DFT results

GaAlN2 (#160)
functional: PET-OMAD-S (machine-learned potential)
volume per atom: 10.9 Å^3/atom

Pb3SnS4 (#12)
functional: AM05
volume per atom: 25.3 Å^3/atom

TaNbWSi6 (#3)
functional: rev-vdW-DF2
DOS within ~0.2 eV of E_F: 0.284 states/eV per atom

Fr2CuAgTiSe4 (#21)
functional: r2SCAN+D3(BJ)-ATM
volume per atom: 29.7 Å^3/atom

Mg3ZnO4 (Pmmm), +1.2% biaxial strain in the (001) plane
functional: PET-OMAD-S (machine-learned potential)
direction-averaged lattice contribution to the thermal conductivity at 300 K: 13.60 W/m-K
mean phonon thermal conductivity κ_ph at 300 K, excluding phonon-isotope scattering: 13.96 W/m-K

MgZnHfTiN4 (#10)
functional: hybrid DFT (HSE06)
calculated VBM–CBM gap: 1.84 eV

Fe3Ge (Fm-3m), -1.2% uniaxial strain along [111]
functional: optB88-vdW
DOS within ~0.2 eV of E_F: 0.787 states/eV per atom
mean Fermi velocity ⟨v_F⟩: 2.628 10⁵ m/s
spin polarization ratio near the Fermi energy: -22.36 %
maximum spin magnetic moment on a single atom: 2.524 μ_B
elastic strain energy: 1.694 meV/atom
longitudinal stress in uniaxial tension (+) or compression (−): -3.927 GPa
measured: unstrained Fe3Ge (Pm-3m): ordered moment 2.2 μB (for Fe, by magnetisation measurements)

Sc4P3S (#65)
functional: DFT-PBEsol
volume per atom: 17.8 Å^3/atom